Computed values

natroxalate (NaCO2), uniaxial strain ∥ [010]: +0.5% by DFT (PBEsol) (remark: doubtful) => directional harmonic mean hole mass ⟨1/mh*⟩⁻¹ 5.644 m_0
Cd4Se3Te [Cm], +1.12% [010]/[100] shear strain by SCAN => directional harmonic mean hole mass ⟨1/mh*⟩⁻¹ 0.208 m_0
BST50 [Fm-3m], uniaxial strain ∥ [111]: -0.75% by DFT (PBEsol) (remark: doubtful) => directional harmonic mean hole mass ⟨1/mh*⟩⁻¹ 1.132 m_0
GeSi2N4 [P21/m], (001) biaxial strain, ε = -0.8% by DFT (PBE) => directional harmonic mean hole mass ⟨1/mh*⟩⁻¹ 1.211 m_0, E_strained − E_unstrained 1.960 meV atom⁻¹, mean in-plane stress σ∥ (positive = tensile) -3.349 GPa
MgCdZnTe3 [P3m1] by WC => directional harmonic mean hole mass ⟨1/mh*⟩⁻¹ 0.229 m_0
6H-silicon carbide, (10-10) biaxial strain, ε = -1% by GFN1-xTB (tight binding) => directional harmonic mean hole mass ⟨1/mh*⟩⁻¹ 0.865 m_0 [expt.: unstrained SiC (6H, P63mc): hole mass = 1 m_e]
tin dioxide [P6222] by DFT-LDA (remark: doubtful) => directional harmonic mean hole mass ⟨1/mh*⟩⁻¹ 6.095 m_0
KMgLaTeO6 [F-43m] by DFT-LDA (remark: doubtful) => directional harmonic mean hole mass ⟨1/mh*⟩⁻¹ 1.231 m_0
LuPb2TaO6 [P4/mmm] by AM05 (remark: doubtful) => directional harmonic mean hole mass ⟨1/mh*⟩⁻¹ 0.804 m_0
Cs2TaNbO6 [Pmm2] by DFT (PBE) (remark: doubtful) => directional harmonic mean hole mass ⟨1/mh*⟩⁻¹ 1.662 m_0
jadeite (NaAlSi2O6) by PBE+D3(BJ) => directional harmonic mean hole mass ⟨1/mh*⟩⁻¹ 2.691 m_0
In2GaAlO6 [R3], +3% strain along the [0001] axis, no transverse cell relaxation by DFT (PBE) (remark: doubtful) => directional harmonic mean hole mass ⟨1/mh*⟩⁻¹ 1.640 m_0
Cd5S3Se2 [Cm], (001) biaxial strain, ε = -3% by DFT (PBE) => directional harmonic mean hole mass ⟨1/mh*⟩⁻¹ 0.231 m_0, E_strained − E_unstrained 9.408 meV atom⁻¹, mean in-plane stress σ∥ (positive = tensile) -1.845 GPa
cubic CsPbBr3 [Pm-3m], +2.4% uniaxial strain along [110], other dimensions held by DFT (PBEsol) => directional harmonic mean hole mass ⟨1/mh*⟩⁻¹ 0.146 m_0, E_strained − E_unstrained 2.251 meV atom⁻¹, uniaxial normal stress (compression negative) 0.767 GPa [expt.: unstrained CsPbBr3 (Pnma): hole mass = 0.26 m_e (angle-resolved photoelectron spectroscopy)]
InGa3Al2N6 [P-4m2] by DFT (PBE) (remark: doubtful) => directional harmonic mean hole mass ⟨1/mh*⟩⁻¹ 0.498 m_0
In2PI [P-6m2], at 1 GPa by rev-vdW-DF2 (remark: doubtful: the gap is so narrow that the bands may be inverted) => directional harmonic mean hole mass ⟨1/mh*⟩⁻¹ 0.610 m_0
calcite CaCO3 [R-3c], +0.75% shear strain between [1-100] and [0001] by DFT (PBE) (remark: doubtful) => directional harmonic mean hole mass ⟨1/mh*⟩⁻¹ 2.654 m_0
lithium niobite [P63/mmc], (11-20) biaxial strain, ε = +2% by AM05 => directional harmonic mean hole mass ⟨1/mh*⟩⁻¹ 0.668 m_0
GeSiO4 [P-3m1] by SCAN => directional harmonic mean hole mass ⟨1/mh*⟩⁻¹ 1.940 m_0
Sn2LaTaO6 [Pmm2] by DFT (PBEsol) => directional harmonic mean hole mass ⟨1/mh*⟩⁻¹ 0.666 m_0
Cs2LiIrC6N6 [Fm-3m] by DFT-LDA => directional harmonic mean hole mass ⟨1/mh*⟩⁻¹ 2.137 m_0
HfSi3C4 [P3m1] by r2SCAN meta-GGA => directional harmonic mean hole mass ⟨1/mh*⟩⁻¹ 2.234 m_0
In2AlPAs2 [Cm] by MS2 => directional harmonic mean hole mass ⟨1/mh*⟩⁻¹ 0.155 m_0
In8TeSSe6 [Cm], +0.8% biaxial strain in the (100) plane by r2SCAN meta-GGA => directional harmonic mean hole mass ⟨1/mh*⟩⁻¹ 0.213 m_0
magnesium metagermanate [R32], +1.6% biaxial strain parallel to (11-20), zero out-of-plane strain by DFT (PBE) (remark: doubtful) => directional harmonic mean hole mass ⟨1/mh*⟩⁻¹ 2.430 m_0
LuAlNb2O8 [Cm] by rSCAN (remark: doubtful) => directional harmonic mean hole mass ⟨1/mh*⟩⁻¹ 5.198 m_0
GaAlAs2 [P3m1], +3.6% biaxial strain in the (0001) plane by revPBE+SOC => directional harmonic mean hole mass ⟨1/mh*⟩⁻¹ 0.122 m_0
ScInGa2O6 [R3] by DFT-LDA (remark: doubtful) => directional harmonic mean hole mass ⟨1/mh*⟩⁻¹ 1.899 m_0
W2MoS6, sheet, +2.4% uniaxial strain along a shortest lattice vector by DFT (PBE) (remark: doubtful) => directional harmonic mean hole mass ⟨1/mh*⟩⁻¹ 2.534 m_0
PbGeSi2O8 [C2] by DFT (PBEsol) (remark: doubtful) => directional harmonic mean hole mass ⟨1/mh*⟩⁻¹ 4.401 m_0
CdZn5S3Se3 [Cm], (001) biaxial strain, ε = -1.5% by DFT (PBEsol) => directional harmonic mean hole mass ⟨1/mh*⟩⁻¹ 0.324 m_0, E_strained − E_unstrained 3.374 meV atom⁻¹, mean in-plane stress σ∥ (positive = tensile) -1.558 GPa
Sc2Sb2Se3Te3 [Cm] by PBE+D3(BJ) => directional harmonic mean hole mass ⟨1/mh*⟩⁻¹ 0.683 m_0